DFT results

Crystal, Space group, System, Theory, Remark, Result, experimental value
(001)-oriented La₂Se₃ surface, #122, slab: large, the study of adsorption in HSE06 (starting from r2SCAN+rVV10's structures), -, ΔE_ads(CO) at the HSE06 level -0.34 eV, -
(110)-oriented Sn₂Nb₂O₇ surface, #15, -, r2SCAN+rVV10, -, E_surf 0.8 J/m², -
(10-1)-oriented MgHf₄MoN₆ surface, #12, -, r2SCAN meta-GGA, -, E_surf 1.6 J/m², -
KHf₁₂B₁₆Bi₇, #156, -, r2SCAN+rVV10, -, G 40 GPa; Young's modulus 98 GPa, -
Nb₅Pb₂Te₂, #65, -, r2SCAN+rVV10, -, calculated density 9.38 g cm⁻³; formation energy with respect to competing phases 108 meV per atom; cohesion energy 5.14 eV per atom; density of states at the Fermi energy 0.58 per eV per atom, -
Sr2Ge4TeO12, P4/nbm, -, HSE06 hybrid DFT, -, calculated VBM–CBM gap 4.1 eV, -
(010)-oriented Ti₂Fe₄AlSiH surface, #47, no spin, DFT (PBEsol), -, E_surf 2.4 J/m², -
TlPF₆, #148, -, r2SCAN+rVV10, -, calculated density 5.29 g cm⁻³; formation energy with respect to competing phases -145 meV per atom; cohesion energy 4.14 eV per atom, TlPF6 (phase not stated): density 4.6 g/cm³ (298 K)
BiTe, #12, -, r2SCAN meta-GGA, -, ΔHf -0.2 eV per atom, "BiTe (P-3m1): formation enthalpy -34 kJ/mol (298 K, EMF of concentration cells)"
CsZr3Se6, P-31m, -, r2SCAN meta-GGA, -, ΔHf -1.7 eV per atom, -
L21 ScAu₂In, -, -, r2SCAN meta-GGA, -, G 27 GPa; Young's modulus 75 GPa, -
NaTaPd₆, #123, helium in an interstitial position, r2SCAN meta-GGA, with one Pd atom pushed out of its site, Eb of one added He atom -1.02 eV; volume change on inserting one He atom 40.3 Å^3, -